Calculated properties

HSE06 predicts that orthorhombic MgZnTe2 (space group Pmn21) (+3% strain applied along the [100] axis) has an atomic volume of 31.6 Å³ per atom.

r2SCAN predicts that orthorhombic Cu4ZnCdAl2Te8 (space group Amm2) has an atomic volume of 27.8 Å³ per atom.

SevenNet-l3i5 (machine-learned potential) gives monoclinic YNaSn2S4 (space group P2/m) an atomic volume of 24.1 Å³ per atom.

PBEsol gives orthorhombic CaZrO3 an atomic volume of 12.7 Å³ per atom. Experimentally, it has a volume of 12.87 Å³/atom (diffraction).

PET-OMat-S (machine-learned potential) predicts that orthorhombic WMo (space group Cmm2) has an atomic volume of 16.0 Å³ per atom.

HSE06 predicts that cubic PoCl2 (space group Fm-3m) has an atomic volume of 28.3 Å³ per atom. In the lab, PoCl2 (Pmmm) shows a volume of 23.77 Å³/atom (diffraction).

HSE12 gives tetragonal V2FePt9 (space group P4/mmm) (remark: doubtful: the cell isn't fully relaxed) an atomic volume of 14.8 Å³ per atom.

PBEsol gives triclinic Al4Si2SeS (space group P1) an atomic volume of 22.5 Å³ per atom.